DFT results

1. tetragonal Zr3Ir (space group I-42m): DFT (r2SCAN) volume 21 Å³ per atom [expt.: volume = 20.59 Å³/atom (diffraction)]
2. YSbS3 (space group P21/c): r2SCAN+rVV10 calculated band gap 1.4 eV
3. monoclinic HfZr5C6 (space group C2/m), C self-interstitial (C_i): DFT (r2SCAN) binding energy of one added C atom -3.29 eV, volume that one added C atom takes up 11.6 Å³, change of the cell's net moment with one C atom added 0.00 μB
4. tetragonal MgHgZn2Se4 (space group I-42m), (102) face: DFT (r2SCAN) ionization potential 6.0 eV
5. monoclinic Fe3Pd8 (space group C2/m): DFT (r2SCAN) density 10.71 g/cm³, energy above competing phases 7 meV/atom, cohesive energy 4.40 eV/atom, states at Fermi level 0.48 per eV per atom
6. orthorhombic Pd3Sn2 (space group Ibam), (100) face: the study of adsorption in HSE06+D4 (starting from r2SCAN's structures) adsorption energy of CO by HSE06+D4 -1.767 eV
7. orthorhombic Sr3InP3 (space group Pnma): an optimally tuned hybrid (PBE-based, with a spin-orbit correction) calculated excess of the least direct gap over the band gap, by the optimally tuned hybrid 0.00 eV
8. Hg2CdTeSe2 (space group Cmc21): QSGW least direct gap by QSGW 0.65 eV